DFT results

Crystal & Symmetry & System & Functional & Remark & Atomic volume [Å³ per atom] & lab value \\
\hline
Co2 Fe3 Pt1 & Cmmm & - & MACE-MPA-0 (machine-learned potential) & doubtful: it relaxed to a cell whose proportions differ from the given one's by over 8% & 13 & - \\
inverse perovskite Ba3PbO & - & -2.4% equibiaxial strain in (001) & DFT (PBEsol) & - & 31 & unstrained Ba3PbO (Pm-3m): volume = 32.54 Å³/atom (diffraction) \\